1. Co2O6Sr3 (I4/mmm, tetragonal): BEEF-vdW (remark: doubtful: it includes the strain energy of another functional's geometry) formation energy -2.04 eV per atom
2. BaCaMgTe3 (Cmcm, orthorhombic): DFT-r2SCAN hole mass (harmonic mean over directions) 0.499 m_e
3. Eu2FeH6 (Fm-3m, cubic), +0.5% biaxial strain in the (001) plane: DFT-HSE06 volume 11.0 Å³ per atom
4. 1T-platinum disulfide (P-3m1, trigonal), at 1.5 GPa: r2SCAN+D3(BJ) volume 17.6 Å³ per atom; vs experiment: PtS2 (P-3m1) at ambient pressure: volume 18.26 Å³/atom (diffraction)
5. WP (I41md): DFT-HSE06 (remark: doubtful: it includes the strain energy of another functional's geometry) formation energy -0.40 eV per atom
6. CaLi2P2Sr (P-3m1, trigonal): DFT-PBEsol volume 20.0 Å³ per atom
7. ordered Sc0.5In0.5N (Pmmn, orthorhombic): DFT-HSE06 calculated band gap 2.90 eV
8. TiZn2Si (P4/mmm), -1% biaxial strain in the (001) plane: DFT-PBEsol lowest optical phonon at the zone centre (negative if imaginary) 159.7 cm⁻¹
9. GeInTe (C2/m, monoclinic): rVV10 volume 32.8 Å³ per atom
10. CaMg3Zn (I4mm): AM05 calculated band gap 0.00 eV
11. CdHgSe2Te4Zn4 (P2, monoclinic): HISS volume 25.6 Å³ per atom
12. BSi2P (I-42d), at 2 GPa: DFT-HSE06 lattice constant a 4.933 Å, lattice constant c 9.797 Å, density 2.730 g/cm³, mean distance to the nearest neighbour 2.070 Å, shortest distance from B to its first shell of neighbours 2.000 Å, longest distance from B to its first shell of neighbours 2.000 Å
13. Au5In (P-62m): DFT-PBEsol formation energy -0.10 eV per atom
14. Ca6Se8Zr (Fm-3m, cubic), -1.5% biaxial strain in the (001) plane: DFT (LDA) calculated smallest direct gap 1.500 eV
15. Cu2K2S4Th (C2/m, monoclinic): HISS (remark: without LO-TO splitting) highest zone-center phonon 316 cm⁻¹
16. Al3B4N7 (R3m, rhombohedral), at 5 GPa: DFT-PBEsol calculated smallest direct gap 3.793 eV
17. GaVO4 (gallium vanadate) (Cmcm, orthorhombic): DFT-PBEsol bulk modulus 104 GPa
18. ordered LaAl0.25Ga0.75 (Cm, monoclinic), +2% biaxial strain in the (001) plane: DFT-HSE06 density of states within about 0.2 eV of the Fermi level 0.662 states/eV per atom, energy relative to the unstrained cell 6.305 meV/atom, mean in-plane stress, positive in tension 1.739 GPa
19. Br2CdO2PbSr (Cm, monoclinic): vdW-DF-C09 (remark: doubtful) hole mass (harmonic mean over directions) 1.811 m_e
20. ordered Si0.5Ge0.5 (Imm2, orthorhombic), -0.8% biaxial strain in the (001) plane: DFT (LDA) energy relative to the unstrained cell 1.412 meV/atom, mean in-plane stress, positive in tension -1.247 GPa
21. Ti4Ir3RhSb4 (P-43m): PET-OMAD-S (machine-learned potential) transverse speed of sound in a polycrystal 2.145 km/s, elastic Debye temperature 269.8 K
22. BaWSe4 (I41/amd): DFT-HSE06 calculated band gap 1.73 eV
23. BiO8SbV2 (P2, monoclinic): DFT-PBEsol formation energy -1.95 eV per atom
24. CaIrSn (P4/nmm, tetragonal), at 4.5 GPa: DFT-HSE06 (remark: without LO-TO splitting) highest zone-center phonon 230 cm⁻¹
25. HfSnTaTi (P4mm, tetragonal): DFT-HSE06 density of states within about 0.2 eV of the Fermi level 0.462 states/eV per atom, mean Fermi velocity 5.009 10⁵ m/s
26. CrB-type nickel monoboride: DFT-r2SCAN formation energy -0.25 eV per atom; vs experiment: formation enthalpy -46.4 kJ/mol (orthorhombic, 298 K)
27. CuHf (Pmma, orthorhombic): DFT-HSE06 formation energy -0.01 eV per atom
28. GeSi2 (Imma, orthorhombic), -1% uniaxial strain along [010]: DFT-r2SCAN (remark: without LO-TO splitting) highest zone-center phonon 509 cm⁻¹
29. herzenbergite (tin monosulfide), +1% uniaxial strain along [001]: DFT-HSE06 calculated smallest direct gap 1.751 eV; vs experiment: unstrained SnS (orthorhombic, Pnma): smallest direct gap 1.3 eV
30. InAl3B2Sb6 (P3m1): DFT-r2SCAN (remark: metallic, and in good metals electrons carry most of the heat; the lattice part leaves out scattering by electrons, so may be too high) lowest optical phonon at the zone centre (negative if imaginary) 30.67 cm⁻¹, mean lattice thermal conductivity at 300 K 9.945 W/(m K), lattice thermal conductivity across the c axis at 300 K 12.73 W/(m K), mean lattice thermal conductivity at 300 K with a single isotope of each element 10.21 W/(m K)
31. CN (Pnnm, orthorhombic), -0.5% biaxial strain in the (010) plane: DFT-r2SCAN energy relative to the unstrained cell 1.104 meV/atom, mean in-plane stress, positive in tension -5.259 GPa
32. PbS2Sn (R-3m, rhombohedral), +0.5% biaxial strain in the (0001) plane: DFT-r2SCAN lattice constant a 4.190 Å, lattice constant c 20.32 Å, density 6.290 g/cm³, mean distance to the nearest neighbour 2.937 Å, shortest distance from Sn to its first shell of neighbours 2.921 Å, longest distance from Sn to its first shell of neighbours 2.921 Å; vs experiment: unstrained PbS2Sn (teallite, Pnma): density 6.501 g/cm³